Calculated properties

LDA predicts that Mn3S2Se (I-4m2) (spins ferromagnetic) (remark: doubtful) has an electronic DOS in a window of about ±0.4 eV centered on the Fermi energy of 0.584 states/eV per atom and a spin polarisation near the Fermi level of -22.70 %.

HSEsol gives a 2D sheet of MoHfSe2Te2 (remark: doubtful: this k-mesh is coarse for a metal) a WF of 5.17 eV.

PBEsol predicts that Cd3Be3S5Se (P3m1) (-1% uniaxial strain along [0001]) has a CBM effective mass of 0.23 m0.

WC gives GaAl3PAs3 (Cm) (+1.6% uniaxial strain along [010]) a mean atomic volume of 22.5 Å^3/atom.

revPBE gives the magnesium zinc oxide MgZnO2 (P3m1) (+1% biaxial strain in the (0001) plane) (remark: doubtful) a harmonic mean of the directional hole effective masses of 0.803 m0.

PBE gives cubic lanthanum aluminium oxide (+2.4% biaxial strain in the (001) plane) an elastic strain energy of 13.75 meV per atom and an average in-plane stress (tensile positive) of 7.827 GPa.

r2SCAN predicts that famatinite Cu3SbS4 (I-42m) (+2% biaxial strain in the (001) plane) has a lattice constant a of 5.479 Å, a unit-cell parameter c of 10.46 Å, a D_calc of 4.659 g/cm3, an average nearest-neighbor distance of 2.319 Å, a minimum first-shell distance around S of 2.298 Å and a longest S bond length in the first coordination shell of 2.449 Å. Experimentally, unstrained Cu3SbS4 (famatinite, I-42m) has a density of 4.687 g/cm³ (299 K, X-ray density). Experimentally, unstrained Cu3SbS4 (tetragonal famatinite, I-42m) has a = 5.384, c = 10.762 Å (ceramic, 300 K, powder XRD).

PBE predicts that TiSi2O6 (C2) has a calculated energy band gap of 4.12 eV.